Calculated properties

crystal	space group	functional	result	experiment
potarite (PdHg)	P4/mmm	LDA	cell volume per atom 16.4 Å³/atom	volume 16.91 Å³/atom (diffraction)
cubic Sm₃Ni₆Ga₂	Im3̄m	r2SCAN	density 8.81 g/cm3; formation energy ΔEcp relative to the most competing phases 1 meV atom⁻¹; D(EF) 0.72 per eV per atom	-
orthorhombic Li₆ZnGa₂	Cmcm	r2SCAN	Wulff-shape surface energy Σγ_hkl A_hkl/ΣA_hkl 0.72 J m⁻²; relative area of the most exposed facet family in the Wulff construction 34 %; flatness of the Wulff polyhedron 1.08; elongation ratio of the Wulff shape 1.15; sphericity Ψ of the equilibrium particle shape 0.94; energy of formation of a 5 nm nanocrystal -0.168 eV per atom	-
hexagonal BaAl₅ (112̄1) surface	P6/mmm	PBEsol	vacuum work function 3.66 eV	-